Calculated properties

Crystal; Symmetry; Case; measured; Functional; Result
ZnAl5; P-6m2, #187; -; -; PET-MAD-S 1.6 (machine-learned potential); bulk modulus K 82 GPa
Al2Ni3PdTi2; P-4m2, #115; -; -; DFT (LDA); DOS near EF (about ±0.2 eV) 0.842 states/eV per atom
Al2GaP3; I-4m2, #119; -; -; DFT-HSE06; calculated electronic band gap 2.29 eV
BiBaAs; P21/m, #11; in the BaSbAs lattice; -; r²SCAN+SOC; calculated electronic band gap 0.00 eV
AlAgSSe; I212121, #24; -; -; PET-MAD-S 1.6 (machine-learned potential); volume per atom 22.8 Å³ per atom
RhCs3F6; R-3, #148; -; -; DFT-PBEsol; εs 7.5
Sc3CdGa2; P4/mmm; -; -; DFT-PBEsol; volume per atom 19.1 Å³ per atom
WNb4; I4/m, #87; +1.5% biaxial strain parallel to (001); -; DFT-PBEsol; minimum optical phonon frequency ω_min at the Γ point (imaginary modes negative) 140.3 cm^-1
LiNbO3-type TiZnO3; -; -1.6% strain applied along the [1-100] axis; unstrained TiZnO3 (ilmenite, R-3): static permittivity = 19 (ceramic, microwave, 10 GHz); DFT-PBEsol; εs 35.8
Pb2SnSiO8; Immm, #71; -; -; DFT-HSE06; "D_calc 8.115 g/cm³; average nearest-neighbor distance ⟨dNN⟩ 1.913 Å; lattice parameter a 6.255 Å; b-axis lattice constant 6.704 Å; cell length c 6.726 Å; mean distance d_avg of the 6 nearest atoms from the Pb site 2.136 Å"
Ga4MgO7; C2/c, #15; at p = 3 GPa; -; DFT-PBEsol; "minimum optical phonon frequency ω_min at the Γ point (imaginary modes negative) 44.20 cm^-1; mean clamped-ion dielectric constant 3.496; orientationally averaged refractive index in the long-wavelength limit 1.870"
GaAgPdBa; R3m, #160; -; -; DFT-HSE06; volume per atom 25.5 Å³ per atom
ScInO3; R3c, #161; -; -; PET-MAD-S 1.6 (machine-learned potential); "C44 80.89 GPa; Hill-averaged Poisson ratio 0.307; polycrystalline longitudinal elastic wave velocity vl 7.033 km s⁻¹; shear sound speed (polycrystalline) 3.709 km s⁻¹; θD from elastic constants 536.0 K"
Mo2ZrSiC4; P3m1, #156; +0.5% biaxial strain parallel to (10-10); -; r²SCAN-L; calculated electronic band gap 0.00 eV
Al4BP5; R3m, #160; -; -; DFT (LDA); ΔHf -0.43 eV atom⁻¹
PtNiCu2; P4/mmm, #123; in the Cu2NiCo lattice; -; DFT-PBEsol; magnetic moment per atom 0.00 μB/atom
fluorite CeO2; -; +1% biaxial strain parallel to (111); unstrained CeO2 (Fm-3m): band gap = 3.15 eV; DFT-PBEsol; calculated electronic band gap 1.93 eV
Hf2ScN; P63/mmc; -1.2% uniaxial strain along [11-20]; -; r²SCAN+SOC; DOS near EF (about ±0.2 eV) 0.783 states/eV per atom
Cd2SnSiBi4; I-4, #82; -; -; DFT-r2SCAN; calculated electronic band gap 0.00 eV
TaLuN2O; Pmc21, #26; -; -; MACE-MPA-0 (machine-learned potential); volume per atom 12.8 Å³ per atom
LaBaS2F; P4/nmm, #129; +1% biaxial strain parallel to (100); -; revPBE0; minimum optical phonon frequency ω_min at the Γ point (imaginary modes negative) 17.43 cm^-1
Al4InPAs4; R3m, #160; -1.5% strain applied along the [0001] axis; -; DFT-HSE06; calculated electronic band gap 1.53 eV
Cu3Au-type Ir3Nb; -; +1% strain applied along the [110] axis; -; rev-vdW-DF2; "DOS near EF (about ±0.2 eV) 0.413 states/eV per atom; Fermi velocity averaged over the Fermi surface 5.946 10⁵ m/s; elastic strain energy 2.406 meV/atom; σ_uniaxial (tensile > 0) 5.162 GPa"
post-perovskite MgGeO3; Cmcm, #63; -; MgGeO3 (Pbca): static permittivity = 6.8 (polycrystal, microwave dielectric measurement); DFT-PBEsol; εs 20.7
WZnO4; C2/c, #15; -; -; r²SCAN+rVV10; calculated electronic band gap 3.52 eV
Al4GaPAs4; Imm2, #44; at p = 3 GPa; -; r²SCAN+D3(BJ)-ATM+SOC; volume per atom 21.4 Å³ per atom
WB2; R-3m, #166; -; WB2 (P6/mmm): volume = 8.03 Å³/atom (diffraction); PET-OMat-S (machine-learned potential); volume per atom 9.2 Å³ per atom
Sn4PbSeTe4; I4mm, #107; -; -; DFT-PBEsol; minimum optical phonon frequency ω_min at the Γ point (imaginary modes negative) -55.51 cm^-1
Cd3Zn2STe4; Cm; -3.6% biaxial strain in the (010) plane, other dimensions held; -; DFT-PBEsol; "elastic strain energy 28.45 meV/atom; average of the two in-plane principal stresses (tension taken as positive) -4.618 GPa"
Si4C3Ge; I-42m, #121; at p = 7.5 GPa; -; DFT-PBEsol; calculated electronic band gap 0.00 eV
Ni5V; Cmmm, #65; -; -; PBEsol+SOC; calculated electronic band gap 0.00 eV
CoHgC4N4Se3S; P1; -; -; DFT-PBEsol; ΔHf 0.33 eV atom⁻¹